Simulation summary

Crystal & Space group & System & Method & Remark & Result & measured \\
\hline
Ag$_{3}$Cu$_{2}$PdSn$_{2}$ & R3m, No. 160 & - & GGA-PBE & - & density of states within about 0.2 eV of the Fermi level 0.292 states/eV per atom & - \\
MnPtNi$_{2}$ & Pmm2, No. 25 & ε$_{biax}$ = +2% in the (001) plane, all other strains zero & LDA & - & density of states within about 0.2 eV of the Fermi level 1.155 states/eV per atom; mean Fermi velocity 2.293 10⁵ m/s; spin polarisation near the Fermi level -11.82 %; largest spin moment on one atom 3.512 μB & - \\
Cd$_{2}$FeO$_{6}$ & - & two-dimensional structure & vdW-DF-cx & doubtful: the run may have ended in a false, metastable or unconverged electronic or spin state & density of states within about 0.2 eV of the Fermi level 1.065 states/eV per atom; spin polarisation near the Fermi level -4.56 %; largest spin moment on one atom 2.289 μB & - \\
CoPt & Pm$\bar{3}$m, No. 221 & - & vdW-DF-cx & - & density of states within about 0.2 eV of the Fermi level 1.763 states/eV per atom; spin polarisation near the Fermi level -78.67 %; largest spin moment on one atom 1.851 μB & CoPt (P4/mmm): ordered moment 1.7 μB (for Co, on a powder) \\
Pd & - & - & GGA-PBEsol & - & density of states within about 0.2 eV of the Fermi level 2.130 states/eV per atom; mean Fermi velocity 2.960 10⁵ m/s; shear modulus (Hill average) 54.40 GPa; Young's modulus (Hill average) 150.0 GPa; energy relative to the hcp structure -40.25 meV/atom; Poisson's ratio (Hill average) 0.379 & shear modulus 44 GPa (ultrasonic pulse-echo overlap), Young's modulus 112 GPa (in tension), Poisson's ratio 0.39 (polycrystal, 295 K) \\
WMoC$_{2}$O$_{2}$ & Cm, No. 8 & uniaxial strain ε = +2% along [010] & PBE+D3(BJ) & - & density of states within about 0.2 eV of the Fermi level 0.322 states/eV per atom; energy relative to the unstrained cell 5.301 meV/atom; uniaxial stress, positive in tension 8.035 GPa & - \\
Ti3Co3GeSi2 & P-62m & - & WC & - & density of states within about 0.2 eV of the Fermi level 0.777 states/eV per atom & - \\
alpha-Ta & - & - & r²SCAN & - & density of states within about 0.2 eV of the Fermi level 1.254 states/eV per atom; mean Fermi velocity 6.173 10⁵ m/s; Drude plasma energy (mean over directions) 8.848 eV; resistivity times mean free path, ρλ (mean over directions) 4.331 10⁻¹⁶ Ω m² & plasma energy 7.2 eV (295 K, Drude fit) \\
TiNbC$_{2}$ & P4/mmm, No. 123 & - & r²SCAN & - & density of states within about 0.2 eV of the Fermi level 0.304 states/eV per atom; mean Fermi velocity 6.617 10⁵ m/s & - \\
Cs$_{2}$TaPAs & Immm, No. 71 & - & GGA-PBEsol & doubtful: it relaxed to a cell whose proportions differ from the given one's by over 8% & density of states within about 0.2 eV of the Fermi level 1.333 states/eV per atom & - \\
CoAg2Cu & P-6m2 & +1% biaxial strain in the (0001) plane, other dimensions held & r²SCAN & - & density of states within about 0.2 eV of the Fermi level 0.434 states/eV per atom; mean Fermi velocity 6.515 10⁵ m/s; spin polarisation near the Fermi level -37.02 %; largest spin moment on one atom 2.114 μB & - \\
Li$_{2}$Ce & Fd$\bar{3}$m, No. 227 & - & GGA-PBEsol & - & density of states within about 0.2 eV of the Fermi level 2.567 states/eV per atom; spin polarisation near the Fermi level 65.55 %; largest spin moment on one atom 1.227 μB & - \\
CSi3 & P-4m2 & +0.75% shear strain between [100] and [001] & r²SCAN & - & density of states within about 0.2 eV of the Fermi level 0.101 states/eV per atom & - \\
CuGeSSe & Pmn2$_{1}$, No. 31 & - & LDA & - & density of states within about 0.2 eV of the Fermi level 0.400 states/eV per atom & - \\
Ir$_{2}$Pt$_{2}$GeSi$_{3}$ & Pm, No. 6 & ε$_{biax}$ = +2% in the (001) plane & r²SCAN & - & density of states within about 0.2 eV of the Fermi level 0.142 states/eV per atom; energy relative to the unstrained cell 12.34 meV/atom; mean in-plane stress, positive in tension 6.405 GPa & - \\
Ru$_{4}$Ir & Cm, No. 8 & +3% strain along the [010] axis, no transverse cell relaxation & GGA-PBE & - & density of states within about 0.2 eV of the Fermi level 0.820 states/eV per atom & - \\
Cd$_{3}$B$_{2}$Sn$_{3}$C$_{2}$ & P$\bar{6}$m2, No. 187 & ε$_{biax}$ = -0.8% in the (0001) plane & LDA & doubtful & density of states within about 0.2 eV of the Fermi level 0.285 states/eV per atom & - \\
Y$_{2}$Pd$_{2}$Pb & P4/mbm, No. 127 & at the lattice parameters of Lu$_{2}$Pd$_{2}$Pb & GGA-PBEsol & - & density of states within about 0.2 eV of the Fermi level 0.561 states/eV per atom & - \\
AgCu$_{2}$In & F$\bar{4}$3m, No. 216 & - & GGA-PBEsol & - & density of states within about 0.2 eV of the Fermi level 0.267 states/eV per atom; mean Fermi velocity 12.86 10⁵ m/s; elastic constant C11 116.0 GPa; elastic constant C12 122.9 GPa; elastic constant C44 47.82 GPa & - \\
ScNbN2Br2 & P-6m2 & - & GGA-PBEsol & - & density of states within about 0.2 eV of the Fermi level 0.727 states/eV per atom & - \\
RuIrGeSi & P4mm, No. 99 & ε$_{biax}$ = +1% in the (001) plane, all other strains zero & LDA & - & density of states within about 0.2 eV of the Fermi level 0.528 states/eV per atom; mean Fermi velocity 4.514 10⁵ m/s & - \\
ordered Hf$_{0.75}$Ti$_{0.25}$N & Pm$\bar{3}$m, No. 221 & at the lattice parameters of Hf$_{3}$ZrN$_{4}$ & GGA-PBEsol & - & density of states within about 0.2 eV of the Fermi level 0.390 states/eV per atom & - \\
SrGa$_{4}$ & I4/mmm, No. 139 & - & r2SCAN+D3(BJ) & - & density of states within about 0.2 eV of the Fermi level 0.176 states/eV per atom & - \\
Co2CuNi & Cmmm & - & GGA-PBEsol & - & density of states within about 0.2 eV of the Fermi level 1.179 states/eV per atom; mean Fermi velocity 2.590 10⁵ m/s; spin polarisation near the Fermi level -72.45 %; largest spin moment on one atom 1.624 μB & - \\